Computed values

[EAM (force field)] Co₄Ni₃Pt₃Cu₂ in I4/mmm: cell volume per atom = 11.7 Å^3/atom
[r2SCAN] ordered Sc₀.₇₅Al₀.₂₅N in Cmmm: cell volume per atom = 10.7 Å^3/atom
[r²SCAN+rVV10] YMn2Sn2 in Fmmm (remark: doubtful: the cells may be in different spin or electronic states, so their differences needn't come from the stated change): cell volume per atom = 22.2 Å^3/atom
[r²SCAN+rVV10] In₆P₂As₃Sb in Pmm2: cell volume per atom = 28.2 Å^3/atom
[r²SCAN+D4] TeSO₄ in Ima2: cell volume per atom = 14.7 Å^3/atom
[AM05] Zn₂Si in R-3m: cell volume per atom = 15.8 Å^3/atom
[LDA] Zn₂Hg₄STe₅ in P3m1: cell volume per atom = 30.1 Å^3/atom
[r2SCAN] Pt₃O₈ in R-3: cell volume per atom = 10.6 Å^3/atom
[LDA] MgPb5SSe5 in P2/m, +3% biaxial strain in the (001) plane: cell volume per atom = 26.3 Å^3/atom
[PET-OMAD-S (machine-learned potential)] Hg3Sn2Se4Te in R3m: cell volume per atom = 24.9 Å^3/atom
[LDA] YHf₂Rh₃ in P4/mmm: cell volume per atom = 17.4 Å^3/atom
[PET-OMAD-S (machine-learned potential)] zabuyelite (Li₂CO₃): cell volume per atom = 9.7 Å^3/atom [observed: volume = 9.88 Å³/atom (diffraction)]